Simulation summary

Q: What does r2SCAN+U give for Ba2FeHO14P4 (P1)?
A: The volume is 12.8 Å³ per atom.

Q: What does r2SCAN give for Au2CLa6O (P2_1/c)?
A: The volume is 26.2 Å³ per atom.

Task: estimate the r2SCAN result for B4Ta3 (Immm).
Answer: volume 10.3 Å³ per atom
Experiment gives it a volume of 10.30 Å³/atom (diffraction).

Q: What does r2SCAN give for Ba3Ge2Zn2 (C2/m)?
A: The volume is 31.2 Å³ per atom.

Task: estimate the r2SCAN+rVV10 result for CuK2Sb (Cmcm).
Answer: volume 31.6 Å³ per atom

Task: estimate the r2SCAN result for Cs2H4Zn (Pnma).
Answer: volume 21.4 Å³ per atom

Task: estimate the r2SCAN result for AgAs4Ge2Si (Fmm2).
Answer: volume 23.3 Å³ per atom

Task: estimate the r2SCAN result for Mn4Co8Ga3Si (R-3m).
Answer: volume 11.3 Å³ per atom

Q: What does r2SCAN+U give for B4BaMn3O12 (R32)?
A: The volume is 10.4 Å³ per atom.

Q: What does r2SCAN+U+rVV10 give for MoI3 (P21/m)?
A: The volume is 37.6 Å³ per atom.

Task: estimate the r2SCAN+U result for IrMnO4 (Cmmm).
Answer: volume 10.2 Å³ per atom

Task: estimate the r2SCAN result for Ag3AuPt3 (P6_3/m).
Answer: volume 16.3 Å³ per atom

Task: estimate the r2SCAN result for Cs3SrCa2F9 (P-3m1).
Answer: volume 19.4 Å³ per atom

Task: estimate the r2SCAN result for IrPY (P6_3/mmc).
Answer: volume 18.9 Å³ per atom

Task: estimate the r2SCAN result for BaZn2 (Imma).
Answer: volume 25.8 Å³ per atom

Task: estimate the r2SCAN+U result for Na3Ag3NiF8 (R-3m).
Answer: volume 13.9 Å³ per atom

Task: estimate the r2SCAN result for Au6Ba12Zn (Im-3).
Answer: volume 42.0 Å³ per atom

Q: What does r2SCAN+rVV10 give for C12H10CuN12 (P-1)?
A: The volume is 10.3 Å³ per atom.
As measured, it has a volume of 10.92 Å³/atom (293 K, diffraction).

Task: estimate the r2SCAN result for AuGe2La5 (I4/mcm).
Answer: volume 28.6 Å³ per atom

Q: What does r2SCAN+U+rVV10 give for serpentine Co3H4O9Si2 (P31m)?
A: The volume is 9.9 Å³ per atom.

Task: estimate the r2SCAN+U+rVV10 result for Cu2MnBr4 (I-42m).
Answer: volume 25.2 Å³ per atom

Q: What does r2SCAN+rVV10 give for BaGeMgS4 (Fdd2)?
A: The volume is 25.9 Å³ per atom.

Q: What does r2SCAN give for ScNpO4 (Cmmm)?
A: The volume is 13.3 Å³ per atom.

Q: What does r2SCAN give for FNaNb6O15 (Amm2)?
A: The volume is 12.9 Å³ per atom.

Task: estimate the r2SCAN+rVV10 result for Tl3Y3HfTe8 (R-3m).
Answer: volume 35.2 Å³ per atom

Task: estimate the r2SCAN result for FeIr4Rh2Ru (P4/mmm).
Answer: volume 13.8 Å³ per atom

Task: estimate the r2SCAN result for BaO2PPa (P4mm).
Answer: volume 21.6 Å³ per atom

Q: What does r2SCAN give for HfSc7Zr4 (P2/m)?
A: The volume is 23.5 Å³ per atom.

Q: What does r2SCAN+rVV10 give for C3H6O2 (P2_1/c)?
A: The volume is 8.2 Å³ per atom.
In the lab, it shows a volume of 9.15 Å³/atom (diffraction).

Task: estimate the r2SCAN result for AuMg2Pd5 (Pbam).
Answer: volume 15.5 Å³ per atom

Task: estimate the r2SCAN+U result for AlBa2MoO6 (C2/m).
Answer: volume 13.3 Å³ per atom

Task: estimate the r2SCAN+U result for Ba6Mn2Na2O17Ta2 (P-3m1).
Answer: volume 15.1 Å³ per atom